Simulation summary

| Compound | Space group | Case | Method | Remark | Computed band-gap energy [eV] | measured |
|---|---|---|---|---|---|---|
| hafnium germanate (HfGeO4) | Cmmm, orthorhombic | - | DD-PBE0 | - | 3.76 | - |
| Sr2Pd2Ag | Immm, orthorhombic | +1.5% shear strain between [010] and [100] | HSE03 | - | 0.00 | - |
| dizinc stannate (Zn2SnO4) | I41/amd, tetragonal | at 9 GPa | HSE | - | 2.78 | - |
| ScMo5 | C2/m, monoclinic | +1.5% biaxial strain in the (001) plane | WC | - | 0.00 | - |
| BaCuGe3 | Fmm2, orthorhombic | - | HSE | - | 0.00 | - |
| AgInSeS | I212121, orthorhombic | - | HSE | - | 1.28 | - |
| rutile stannic oxide | - | +1.2% uniaxial strain along [100] | TASK | - | 2.69 | unstrained SnO2 (P42/mnm): band gap = 3.5 eV (approximate) |
| CoBiSe | Pmn21, orthorhombic | - | GGA-PBEsol | - | 0.00 | - |
| Li2CdSiSe4 | I-4, tetragonal | - | MS2 | - | 2.97 | - |
| nickel diarsenide (NiAs2) | C2/c, monoclinic | - | HSE | - | 1.14 | NiAs2 (β, rammelsbergite, marcasite type, Pnnm): band gap = 0.05 eV (ceramic, approximate thermal gap from 400-500 K data, sintered sample, resistivity versus temperature) |
| CuZrGe | I4/mmm, tetragonal | - | HSE | - | 0.00 | - |
| MoV2S6 | R-3, rhombohedral | +0.8% uniaxial strain along [11-20] | r2SCAN+rVV10 | - | 0.00 | - |
| CdHg3S2Te2 | Amm2, orthorhombic | - | HSE | - | 0.27 | - |
| Ti3S2Te4 | P3m1 | at 4 GPa | HISS | - | 0.00 | - |
| PdSnIn2 | Cmmm, orthorhombic | - | HSE | - | 0.00 | - |
| Na2PdC2 | P-3m1, trigonal | -3.6% uniaxial strain along [0001], other dimensions held | r²SCAN | - | 0.75 | unstrained Na2PdC2 (P-3m1): smallest direct gap = 2.09 eV (powder, diffuse reflectance) |
| Mg2GeZnO4 | Pmm2, orthorhombic | on the lattice of Mg2SnZnO4 | SCAN0 | - | 3.36 | - |
| Al2GeSe | I-42d, tetragonal | +3% biaxial strain in the (001) plane | DD-RSH-CAM | - | 1.81 | - |
| HfNb3S6 | R-3, rhombohedral | - | HSE03 | - | 0.94 | - |
| InGaAsP | P-4m2, tetragonal | -1.5% uniaxial strain along [001] | r2SCAN-L | - | 0.67 | - |
| HfPdNiAl | P63mc, hexagonal | - | HSE | - | 0.00 | - |
| In4GaPAs4 | R3m, rhombohedral | +4.5% biaxial strain in the (0001) plane, other dimensions held | EV93 | doubtful: the gap is so narrow that the bands may be crossed or inverted | 0.11 | - |
| MgPb4S5 | R-3m, rhombohedral | - | PBE0 | - | 1.36 | - |
| Ca2La4CoNi3 | Cm, monoclinic | -1% biaxial strain in the (001) plane | HSE | - | 0.00 | - |
| Ag2Cu5Al | I4/mmm, tetragonal | - | GGA-PBEsol | - | 0.00 | - |
| ZnAgCu | P3m1, trigonal | - | HSEsol+SOC | - | 0.00 | - |
| RuNi2Ag | R-3m, rhombohedral | on the lattice of CoNi2Ag | HSE | - | 0.00 | - |
| Cs2Pb2Br3Cl3 | Cm, monoclinic | - | LDA | doubtful: it relaxed to a cell whose proportions differ from the given one's by over 8% | 2.63 | CsPbBr1.5Cl1.5 (alloy, Pnma): band gap = 2.6 eV (diffuse reflectance) |
| Al7Sn3 | C2/m, monoclinic | - | r²SCAN | - | 0.00 | - |
| MgCd3S4 | R3m, rhombohedral | - | DD-RSH-CAM | - | 3.07 | - |
| SbCl2Br | P1 | - | GW (G₀W₀@r2SCAN) | - | 3.72 | - |
| Cd4Hg2STe5 | P3m1, trigonal | +1% biaxial strain in the (0001) plane | GGA-PBEsol | - | 0.00 | - |